Simulation summary

inverse perovskite Ti3InC, double counting: fixed, bands: r2scan, kelvin: 600 by r²SCAN+DMFT at 600 K with a fixed double counting -> percentage of magnetic-ion-derived states at the poorer edge of the DMFT gap Eg, reported as 0 if Eg is zero or set by a wide band 0.00 %
monoclinic CaTb3Mn4O12 in #6, double counting: fixed, kelvin: 600 by r²SCAN+DMFT at 600 K with a fixed double counting (remark: 4f levels left out) -> percentage of magnetic-ion-derived states at the poorer edge of the DMFT gap Eg, reported as 0 if Eg is zero or set by a wide band 0.00 %
tetragonal TiGa2 in #141 by the RPA on the bulk modulus (on r²SCAN's orbitals) -> RPA bulk modulus 113 GPa
tetragonal CdZnTe2 in #115 by HSE06+D3 -> calculated band gap 1.94 eV
MgAl2SiN4 in I-42m by diffusion Monte Carlo on cohesion (with LDA's fixed nodes) -> diffusion Monte Carlo cohesive energy 5.55 eV/atom
tetragonal CaIF in #129 by HSE06 -> calculated lowest direct bandgap 5.50 eV
tetragonal MgGa2Te4 in #82 by AFQMC on cohesion (with the RPA's size correction) -> AFQMC atomization energy per atom 3.01 eV/atom, ratio of the correlation contribution to the total cohesive energy 44.9 %
tetragonal CuAlGeS4 in #82 by r²SCAN+rVV10 -> mass density 3.50 g/cm^3, decomposition energy (negative if stable) -5 meV atom⁻¹, E_coh per atom 4.19 eV/atom [lab value: CuAlGeS4 (tetragonal): density 3.4 g/cm³ (calculated from lattice parameters, X-ray)]
monoclinic HfTi3O8(011) slab in #13 by r²SCAN+U -> surface energy 1.08 J m⁻²
tetragonal MgHgTe2 in #115 by r²SCAN+rVV10 -> mean atomic volume 34.0 Å³/atom
C15 LaPt2 by r²SCAN -> calculated band gap 0.00 eV [lab value: band gap 0 eV (a metal, no gap)]
trigonal Si3Te2Se(10-12) slab in #164 by r²SCAN+rVV10 -> work function φ 4.04 eV
orthorhombic SbTeBr in #62 by r²SCAN+rVV10 -> mean atomic volume 32.8 Å³/atom
MnSc2Se2S2 in Cm by r²SCAN -> total magnetic moment per atom 0.00 Bohr magnetons per atom
Mn5Ge3 in P63/mcm, (11-22) surface by r²SCAN -> work function φ 4.27 eV
Rb2K5O2Br3 in I4/mmm by r²SCAN -> shear modulus G 10 GPa, Young modulus 25 GPa
Na2Sn2O3 in I213 by r²SCAN+rVV10 -> bulk modulus K 37 GPa
Fe6Al2B in P-62m by r²SCAN -> maximum atomic magnetic moment μ_max 2.62 μ_B, magnetization 1.63 T, absolute value of the spin polarization at EF 67 %, magnetic energy difference ΔE = E_other − EFM (lowest-energy other order) 44 meV per magnetic atom
tetragonal La2NiGa10 in #139 by r²SCAN -> total magnetic moment per atom 0.00 Bohr magnetons per atom
tetragonal Ba2ZnSi2O7 in #113 by r²SCAN -> mean atomic volume 15.2 Å³/atom [lab value: Ba2ZnSi2O7 (C2/c): volume 14.81 Å³/atom (293 K, diffraction)]
kesterite Ag2ZnGeS4 in I-4 by HSE06 -> calculated band gap 2.17 eV [lab value: Ag2ZnGeS4 (tetragonal, I-42m): band gap 2.5 eV]
zinc-blende cadmium monosulfide in #216, no spin by r²SCAN -> shear modulus G 17.1 GPa, Young modulus 46.8 GPa [lab value: CdS (P63mc): Young's modulus 45 GPa; CdS (hexagonal, P63mc): shear modulus 15 GPa (polycrystal, 293 K)]
LaNi2P2 in I4/mmm by r²SCAN -> mass density 6.60 g/cm^3, decomposition energy (negative if stable) 14 meV atom⁻¹, E_coh per atom 5.06 eV/atom, density of states at the Fermi energy 0.61 per eV per atom
tetragonal In2BiAs in #122 by the relaxation of a second structure type (r²SCAN+rVV10) -> calculated change in the Kohn–Sham gap on adopting the α-NaFeO2 structure type 0.00 eV, volume difference of the α-NaFeO2-type polymorph relative to the original structure -19.3 %